AgMn$_3$N (space group P-4m2) | DFT (PBEsol) | V/N 11.6 Å3/atom; vs experiment: AgMn3N (Pm-3m): volume = 12.99 Å³/atom (diffraction)
Cu$_5$Ni$_3$Pt$_2$ (space group C2/m), +3% uniaxial strain along [100], other dimensions held | PET-OMat-S (machine-learned potential) | strain-induced change in total energy 9.895 meV per atom | uniaxial stress (tension positive) 8.145 GPa
InB3N4 (space group Pmm2) | PBE+D3(BJ) | crystallographic density D$_x$ 3.777 g cm⁻³ | average distance from each atom to its closest neighbor 1.491 Å | lattice constant a 2.654 Å | b lattice parameter 6.089 Å | c-axis lattice parameter 5.530 Å | ⟨d$_{NN}$⟩ (In site, 3-fold coordination) 1.987 Å
Ge$_3$O$_8$Sn$_5$ (space group Imm2) | HSE06@PBE | computed E$_g$ 0.78 eV